DFT results

[PET-OMat-S (machine-learned potential)] Pd2MnNiO4 (space group C2/m): lowest zone-centre optic mode frequency (negative when imaginary) = 111.3 cm⁻¹
[revPBE] 1T-RhTe2: V/N = 26.6 Å³/atom; vs experimental value: RhTe2 (Pa-3): volume = 22.27 Å³/atom (diffraction)
[LDA] Mg3ZnO4 (space group R-3m): theoretical E_gap = 3.59 eV
[WC] CdGeO3 (space group R-3c), -2% (0001) biaxial strain: hole effective mass (harmonic mean over directions) = 1.785 m_0
[LDA] RbSn2P3O12 (space group R-3), +1.6% uniaxial strain along [0001]: theoretical smallest direct gap = 3.419 eV
[PBEsol] Mg3HgF8 (space group Pmmm) (remark: without LO-TO splitting): highest Γ-point phonon frequency = 589 cm⁻¹
[PBEsol] FeCoNi (space group Imm2), ε_[100] = +1%, uniaxial: lattice parameter along the a axis = 2.466 Å, unit-cell edge length b = 3.490 Å, unit-cell parameter c = 7.456 Å, calculated density = 8.977 g cm⁻³, mean distance to the closest neighbouring atom = 2.466 Å, shortest Co–neighbor distance in the first coordination shell = 2.466 Å
[HSE06@PBE] SnPtS4 (space group P2/m): theoretical E_gap = 1.27 eV